Calculated properties

[PBE+D3(BJ)] BiSbSTe2 (R3m, rhombohedral): cell volume per atom = 30 Å3/atom
[MACE-MPA-0 (machine-learned potential)] ScHf3 (P6_3/mmc, hexagonal): ΔHf = 0.0 eV/atom
[SCAN] PtPdNi2Si2Ge2 (Pm, monoclinic) (remark: doubtful: it includes the strain energy of another functional's geometry): ΔE_mix vs. Pm PtPdNi2Si4 and Pm PtPdNi2Ge4 = 24.71 meV/atom
[PBE+D3] GeSi5C5Sn (R3, rhombohedral), phosphorus-on-silicon substitution (site 2 of 3), 1 of 10 replaced (remark: doubtful: it includes the strain energy of another functional's geometry): energy of substitution = 1.0 eV
[PBE] rocksalt rubidium bromide (001), 6.8 Å thick film: electron affinity = 1.6 eV
[HSE06@PBE] Mg2AsI (11-20) (R3m, rhombohedral), 4.4 Å thick film: calculated bandgap energy = 2.6 eV
[LDA] brookite TiO2 (Pbca), (010) surface, 13.9 Å film: IP = 8.1 eV; vs experiment: TiO2 (anatase, I41/amd): ionisation energy 7.3 eV (valence band maximum relative to vacuum)
[revTPSS] boron nitride (P-6m2, hexagonal), two-dimensional crystal, thickness of 4 layers: calculated direct band gap = 4.598 eV; vs experiment: BN (hexagonal layered, P63/mmc): smallest direct gap 6.36 eV (film, 300 K, photocurrent excitation spectroscopy)
[r2SCAN+D3(BJ)] Mo2S3Te (P3m1, trigonal), niobium-on-molybdenum substitution (next to 6 S), 1 of 8 replaced: lattice parameter along the a axis = 3.282 Å, unit cell dimension c = 12.58 Å, average bond length at the dopant site (6 nearest neighbors) = 2.456 Å, lattice volume change on a per-atom basis = 0.325 %
[PBE] bcc tantalum (001), 11.5 Å thick film (remark: doubtful: it includes the strain energy of another functional's geometry): surface energy per unit area = 2.6 J/m2; vs experiment: Ta (bcc, Im-3m): mean surface energy 2.8 J/m²
[AM05] GaBNP (R3m), (11-20) surface, 9.6 Å film: electron affinity = 4.2 eV
[LDA] full-Heusler Co2FeAl (remark: doubtful): mean density of states in a window of roughly ±0.2 eV centred on EF = 0.357 states/eV per atom, spin polarization P close to the Fermi level = 27.38 %